Q: What does GGA-PBEsol give for CuMnWReTa$_4$ (#25)?
A: The mass density is 16.41 g/cm³, the nearest-neighbor distance averaged over all atoms is 2.665 angstrom, the unit-cell edge length a is 3.153 angstrom, the b-axis length is 13.27 angstrom, the c-axis length is 8.793 angstrom and the mean Cu-site bond distance (CN = 8) is 2.714 angstrom.

Q: What does HSE give for Sn$_2$GeS$_6$ (#164) (at the lattice parameters of Sn$_2$GeSe$_6$)?
A: The calculated band gap is 1.46 eV.

Q: What does r²SCAN give for In$_2$CdCu$_2$Se$_5$ (#8) (-0.8% (001) biaxial strain)?
A: The maximum first-shell In–neighbour separation r$_{max}$ is 2.649 angstrom and the ε$_⊥$ (normal to the (001) plane) is 0.994 %.

Task: estimate the HSE result for Zn2GeO4 (R-3) (-1% uniaxial strain along [0001]).
Answer: unit-cell edge length a 14.35 angstrom, c-axis length 9.456 angstrom, mass density 4.743 g/cm³, nearest-neighbor distance averaged over all atoms 1.806 angstrom, minimum first-shell coordination distance d$_{min}$ of Zn 1.943 angstrom and maximum first-shell Zn–neighbour separation r$_{max}$ 1.984 angstrom
In experiments on unstrained Zn2GeO4 (R-3), a = 14.27, c = 9.581 Å (diffraction). In experiments on unstrained Zn2GeO4 (hexagonal, R-3), the density is 4.82 g/cm³.

Q: What does GLLB-SC give for CO$_2$ (#136) (2 GPa)?
A: The calculated smallest direct gap is 11.15 eV.

Task: estimate the GGA-PBEsol result for Au2AlGaO4 (R-3m).
Answer: C33 480.8 GPa, C44 31.68 GPa, Poisson's ratio ν$_H$ in the Hill approximation 0.339, longitudinal wave speed c$_L$ in a polycrystal 5.213 km/s, transverse acoustic velocity v$_T$ in polycrystalline form 2.575 km/s and Debye characteristic temperature from elastic data 381.2 K

Task: estimate the HSE result for InK$_2$CsBr$_4$ (#139) (4 GPa).
Answer: average electron effective mass 0.39 m0

Task: estimate the r²SCAN result for RuNbN (#129).
Answer: formation energy -0.69 eV per atom

Task: estimate the vdW-DF-cx result for Mo$_2$ZrO$_8$ (#12) (uniaxially strained by +0.8% along [001]).
Answer: hole eff. mass (directional harmonic avg.) 2.190 m0

Task: estimate the LDA result for ScCuSeTe (#160) (remark: doubtful: the gap is so narrow that the bands may be crossed or inverted).
Answer: calculated smallest direct gap 0.942 eV

Q: What does r²SCAN give for Zn$_3$Hf$_2$Si (#69)?
A: The formation energy is -0.39 eV per atom.

Task: estimate the GGA-PBEsol result for Ti$_3$SiGe (#63).
Answer: formation energy -0.49 eV per atom